DFT-PBEsol gives a sheet of molybdenum rhenium sulfide MoReS₄ a mean density of states in a window of roughly ±0.2 eV centred on EF of 0.497 states/eV per atom. DFT (LDA) predicts that intermetallic CsRb [P4/mmm] (+3% biaxial strain parallel to (100), zero out-of-plane strain) has a mean density of states in a window of roughly ±0.2 eV centred on EF of 1.012 states/eV per atom, an average electron speed at the Fermi level of 4.614 10⁵ m/s, a strain energy of 3.534 meV atom⁻¹ and a mean in-plane stress σ∥ (positive = tensile) of 0.196 GPa. DFT-PBEsol predicts that the hafnium vanadium ruthenium silicide Hf₂VRu₃Si₃ [Amm2] has a mean density of states in a window of roughly ±0.2 eV centred on EF of 0.636 states/eV per atom, a spin polarization near the Fermi level of 10.80 % and a highest spin moment of any atom of 0.698 Bohr magnetons. DFT (r2SCAN) gives HfTi3Si4 [Pmmm] (at 2.5 GPa) a mean density of states in a window of roughly ±0.2 eV centred on EF of 0.473 states/eV per atom. PBE+D3(BJ) gives the titanium palladium aluminum iodide TiPd₄AlI₂ [Imm2] (+2.4% biaxial strain parallel to (001)) a mean density of states in a window of roughly ±0.2 eV centred on EF of 0.643 states/eV per atom, a strain energy of 5.215 meV atom⁻¹ and a mean in-plane stress σ∥ (positive = tensile) of 1.824 GPa. vdW-DF2 predicts that technetium mononitride [P6₃/mmc] has a mean density of states in a window of roughly ±0.2 eV centred on EF of 0.798 states/eV per atom and an average electron speed at the Fermi level of 4.577 10⁵ m/s. DFT (r2SCAN) predicts that WAg [Pm-3m] (at 8 GPa) has a mean density of states in a window of roughly ±0.2 eV centred on EF of 1.133 states/eV per atom and an average electron speed at the Fermi level of 4.068 10⁵ m/s. WC gives the lithium zinc boride LiZnB₂ [P6̄m2] a mean density of states in a window of roughly ±0.2 eV centred on EF of 0.158 states/eV per atom and an average electron speed at the Fermi level of 10.27 10⁵ m/s. DFT-PBE gives the palladium nickel germanide PdNiGe [P3m1] (+1.6% biaxial strain parallel to (0001), zero out-of-plane strain) a mean density of states in a window of roughly ±0.2 eV centred on EF of 0.533 states/eV per atom, a strain energy of 7.752 meV atom⁻¹ and a mean in-plane stress σ∥ (positive = tensile) of 5.408 GPa. DFT-PBEsol predicts that intermetallic TaRuCoPt [P4mm] has a mean density of states in a window of roughly ±0.2 eV centred on EF of 1.033 states/eV per atom and an average electron speed at the Fermi level of 2.289 10⁵ m/s. r2SCAN+SOC gives Ti2PtCu [P4/mmm] a mean density of states in a window of roughly ±0.2 eV centred on EF of 1.175 states/eV per atom. TPSS gives the cobalt nickel silicide CoNi₂Si₆ [P3̄m1] (-0.75% biaxial strain parallel to (0001)) a mean density of states in a window of roughly ±0.2 eV centred on EF of 0.187 states/eV per atom. LAK gives B2 CuPd [Pm3̄m] (remark: doubtful) a mean density of states in a window of roughly ±0.2 eV centred on EF of 0.472 states/eV per atom. r2SCAN+SOC gives intermetallic LaPtIn [P6̄2m] a mean density of states in a window of roughly ±0.2 eV centred on EF of 0.671 states/eV per atom. DFT-PBE predicts that the iridium nickel silicide Ir₃NiSi₄ [R3] has a mean density of states in a window of roughly ±0.2 eV centred on EF of 0.298 states/eV per atom. DFT (LDA) gives intermetallic TlGaBi₂ [P4̄m2] (remark: doubtful) a mean density of states in a window of roughly ±0.2 eV centred on EF of 0.303 states/eV per atom. rev-vdW-DF2 gives the magnesium yttrium carbide MgY₂C₂ [P6̄m2] (remark: doubtful) a mean density of states in a window of roughly ±0.2 eV centred on EF of 0.122 states/eV per atom. DFT-PBE gives Rh4SiAs [R-3m] a mean density of states in a window of roughly ±0.2 eV centred on EF of 0.514 states/eV per atom. DFT (r2SCAN) predicts that the titanium vanadium carbide TiVC₂ [P4/mmm] has a mean density of states in a window of roughly ±0.2 eV centred on EF of 0.418 states/eV per atom and an average electron speed at the Fermi level of 4.505 10⁵ m/s. DFT-PBEsol gives the iron nickel silicide FeNi₃Si₂ [P3̄m1] (in the unit cell of PdNi₃Si₂) a mean density of states in a window of roughly ±0.2 eV centred on EF of 0.785 states/eV per atom, a spin polarization near the Fermi level of -19.52 % and a highest spin moment of any atom of 1.755 Bohr magnetons. AM05 gives intermetallic LuAu [Pm3̄m] (in the unit cell of MgAu) a mean density of states in a window of roughly ±0.2 eV centred on EF of 0.517 states/eV per atom and an average electron speed at the Fermi level of 7.160 10⁵ m/s. When MgB2 (P6/mmm) is measured, the plasma energy is 6.3 eV (roughly, along c, from the spectral weight below 1.7 eV, at room temperature, by ellipsometry and reflectivity, on a single crystal). When MgB2 (P6/mmm) at ambient pressure is measured, the plasma energy is 6.3 eV (in the basal plane, 295 K, ellipsometry and reflectivity). DFT-PBE predicts that AlB2-type magnesium diboride (pressurized to 3 GPa) has a mean density of states in a window of roughly ±0.2 eV centred on EF of 0.232 states/eV per atom, an average electron speed at the Fermi level of 8.394 10⁵ m/s, a direction-averaged Drude plasma frequency of 7.125 eV, an in-plane Drude plasma frequency of 7.226 eV, a Drude ħω_p (c-axis component) of 6.918 eV and a ρ0λ averaged over transport directions of 8.918 10⁻¹⁶ Ω m². PBE+D3 predicts that AlAsCuI [R3m] has a mean density of states in a window of roughly ±0.2 eV centred on EF of 0.382 states/eV per atom and an average electron speed at the Fermi level of 6.513 10⁵ m/s. RPBE gives the titanium tantalum niobium nitride TiTaNbN₃ [P3m1] a mean density of states in a window of roughly ±0.2 eV centred on EF of 0.433 states/eV per atom. DFT (LDA) predicts that lanthanum cobaltite [Imma] (-1.5% biaxial strain parallel to (010)) has a mean density of states in a window of roughly ±0.2 eV centred on EF of 0.647 states/eV per atom and a highest spin moment of any atom of 0.000 Bohr magnetons. DFT (LDA) gives intermetallic AgIn₂ [R3m] (under uniaxial strain of +0.75% in the [112̄0] direction) (remark: doubtful: the cells may differ in a second way, such as a distortion that only some of them made, so their differences needn't come from the stated change) a mean density of states in a window of roughly ±0.2 eV centred on EF of 0.352 states/eV per atom, a strain energy of -5.212 meV atom⁻¹ and a σ (uniaxial, tension positive) of 0.332 GPa. PW91 predicts that TiWSe2 [P-3m1] has a mean density of states in a window of roughly ±0.2 eV centred on EF of 0.745 states/eV per atom and an average electron speed at the Fermi level of 3.806 10⁵ m/s. DFT (LDA) gives VWCrN3 [P3m1] (on the lattice of TaWCrN3) a mean density of states in a window of roughly ±0.2 eV centred on EF of 0.620 states/eV per atom. DFT (r2SCAN) predicts that Cu3Bi [Fm-3m] has a mean density of states in a window of roughly ±0.2 eV centred on EF of 0.313 states/eV per atom and an average electron speed at the Fermi level of 7.698 10⁵ m/s. WC predicts that a sheet of Mo₂ReS₅Se has a mean density of states in a window of roughly ±0.2 eV centred on EF of 0.476 states/eV per atom. DFT (LDA) gives CrAlF5 [Immm] a mean density of states in a window of roughly ±0.2 eV centred on EF of 0.207 states/eV per atom, a spin polarization near the Fermi level of 100 % and a highest spin moment of any atom of 3.953 Bohr magnetons. DFT-PBEsol gives La2MnHfO6 [P4/mmm] a mean density of states in a window of roughly ±0.2 eV centred on EF of 0.388 states/eV per atom, a spin polarization near the Fermi level of -50.99 % and a highest spin moment of any atom of 2.579 Bohr magnetons.